First-principles data

[DFT-PBE] B3N2P [I-4m2]: bulk modulus = 262 GPa
[DFT-PBEsol] AlB2-type ScB2, under 10 GPa pressure: bulk modulus = 238 GPa; vs lab value: ScB2 (P6/mmm): bulk modulus 196 GPa (powder, high-pressure X-ray diffraction)
[PET-OMAD-S (machine-learned potential)] CuGeP2 [I-42d]: bulk modulus = 91 GPa
[PET-OMat-S (machine-learned potential)] yttrium gallium nitride YGaN2 [P3m1]: bulk modulus = 121 GPa
[DFT-PBEsol] BeZn2S2Se [P3m1]: bulk modulus = 77 GPa
[DFT-PBE] zirconium titanium boride ZrTi2B6 [R-3m]: bulk modulus = 245 GPa
[DFT-PBEsol] Cs4HF3 [Pm-3m]: bulk modulus = 21 GPa
[PET-OMAD-S (machine-learned potential)] K4H3I [Pm-3m]: bulk modulus = 15 GPa
[PET-OMAD-S (machine-learned potential)] zinc blende MgTe: bulk modulus = 41 GPa
[PET-OMAD-S (machine-learned potential)] cadmium lead fluoride CdPb3F8 [Pm-3m]: bulk modulus = 81 GPa
[PET-OMat-S (machine-learned potential)] HfTaC2 [P4/mmm]: bulk modulus = 271 GPa
[DFT-PBEsol] Pb2CdS3 [P-3m1]: bulk modulus = 67 GPa